Calculated properties

At the r²SCAN + SOC level, scandium metaphosphate (ScP₃O₉) in Cc, no. 9 shows a r2SCAN gap with the coupling of 5.86 eV. According to r²SCAN + SOC, CdTiO3 in Pna21 has a r2SCAN gap with the coupling of 2.86 eV. In experiments on CdTiO3 (Pnma), the band gap is 2.8 eV (powder, diffuse reflectance). At the r²SCAN + SOC level, BaBiS3 in P212121 shows a r2SCAN gap with the coupling of 0.76 eV. According to r²SCAN + SOC, C₁₄H₁₆N₂O₆S₂ in P2₁/c, no. 14 has a r2SCAN gap with the coupling of 2.09 eV. According to r²SCAN + SOC, BaSrCaMgSi2O8 in P3m1 has a r2SCAN gap with the coupling of 5.73 eV. At the r²SCAN + SOC level, antimony(V) fluoride (SbF₅) in C2/c, no. 15 shows a r2SCAN gap with the coupling of 4.85 eV. At the r²SCAN + SOC level, Ba₂CdZnO₂Te₂ in P3m1, no. 156 shows a r2SCAN gap with the coupling of 2.02 eV. According to r²SCAN + SOC, Na3In3GeO8 in R-3m has a r2SCAN gap with the coupling of 2.77 eV. According to r²SCAN + SOC, CoAsO₄ in I4₁md, no. 109 has a r2SCAN gap with the coupling of 1.15 eV. According to r²SCAN + SOC, C₁₇H₁₆ClNO₂ in P1̄, no. 2 has a r2SCAN gap with the coupling of 2.80 eV. At the r²SCAN + SOC level, Rb₃Mg₂H₇ in I4/mmm, no. 139 shows a r2SCAN gap with the coupling of 3.85 eV. At the r²SCAN + SOC level, SrLaSi4N7 in P63mc shows a r2SCAN gap with the coupling of 2.94 eV. According to r²SCAN + SOC, Ac₄O₄Se₃ in Amm2, no. 38 has a r2SCAN gap with the coupling of 1.84 eV. At the r²SCAN + SOC level, Na₂MgSnSe₄ in C2, no. 5 shows a r2SCAN gap with the coupling of 1.84 eV. At the r²SCAN + SOC level, Ba₃Sc₂Bi₄ in C2/m, no. 12 shows a r2SCAN gap with the coupling of 0.26 eV. At the r²SCAN + SOC level, Rb₃Cd₂SbO₆ in C2/m, no. 12 shows a r2SCAN gap with the coupling of 2.31 eV.